Formula	Symmetry	Case	experimental value	Theory	Remark	Result
LuZn2Ga2	I4/mmm	no spin	-	r2SCAN	-	E_form -0.38 eV/atom
SrOsSi3	I4mm, tetragonal	-	-	PBEsol	-	average linear CTE at 300 K from full quasi-harmonic PBEsol calculations 11.5 ppm/K; fraction of the positive thermal expansion canceled by negative-Grüneisen modes at 300 K (PBEsol) 0.0 %
SrPb3O6	R3	-	-	r2SCAN	-	ρ 8.85 g/cc; decomposition energy (negative if stable) 38 meV/atom; cohesion energy 4.21 eV/atom
CdI2	P42/nmc	-	CdI2 (P3m1): volume 35.47 Å³/atom (diffraction)	optB86b-vdW	-	cell volume per atom 40.6 Å3/atom
KBaIr4Sb4	Cmmm	-	-	r²SCAN+rVV10	-	ρ 9.70 g/cc; decomposition energy (negative if stable) 66 meV/atom; cohesion energy 4.91 eV/atom; DOS(EF) 0.41 per eV per atom
Pd2BiSb	P-6m2, hexagonal	wavelength: 633, thickness: 10	-	PBEsol, for the best-conducting or the mean polarisation	-	lowest plasmon energy for the most conductive or the average polarisation 13.85 eV
LiSr2Ge3	P6/mmm, hexagonal	-	-	r2SCAN	-	cell volume per atom 25.0 Å3/atom
Na2PtF6 (sodium hexafluoroplatinate(IV))	P321, trigonal	-	-	r2SCAN	without LO-TO splitting	ω_max(Γ) 603 cm^-1
NaLiPd2	P-6m2, hexagonal	-	-	PBEsol	-	line resistivity at 8 nm linewidth and 300 K (square cross-section) 9.1 micro-ohm cm
Zr5Sn3Si	P63/mcm, hexagonal	-	-	PBEsol, Reuss's bound at 300 K	-	PBEsol Reuss bulk modulus KR at 300 K 116.4 GPa
MgNi2B2	I4/mmm, tetragonal	-	-	r2SCAN	-	ρ 5.55 g/cc; decomposition energy (negative if stable) 86 meV/atom; cohesion energy 4.93 eV/atom; DOS(EF) 0.59 per eV per atom
ZnGa3Sb3Te	Pmm2, orthorhombic	-	-	the Wannier-Mott model (on r²SCAN's masses and permittivity)	-	Wannier-Mott exciton radius 218.6 Å; exciton binding energy Eb (Wannier–Mott model) 0.002 eV
NaZnP	P4/nmm, tetragonal	-	-	DD-r²SCANH with spin-orbit coupling	-	bandgap difference (lowest direct − fundamental, DD-r2SCANH) 0.00 eV
Sn4OSe3	Pmn21	-	-	r²SCAN+rVV10	-	average electron effective mass 0.86 m_e
InS	P42/m	element: In	InS (Pnnm): highest zone-centre phonon 317.6 cm⁻¹ (single crystal, 300 K, Raman scattering)	PBEsol, harmonic	-	lowest optical phonon frequency at Γ (PBEsol, negative if imaginary) 33 cm^-1; PBEsol maximum zone-center phonon frequency without the nonanalytic term 331 cm^-1; lowest cell-doubling zone-boundary phonon frequency from PBEsol (imaginary frequencies given as negative) 12 cm^-1; GGA-PBEsol frequency of the leading phonon instability (negative, 0 if absent) 0 cm^-1; ω_max (PBEsol phonons) 342 cm^-1; ⟨ωph⟩ from PBEsol 167 cm^-1
stannite-type CuZn2GaSe4	-	-	-	HSE06	-	E_form -0.75 eV/atom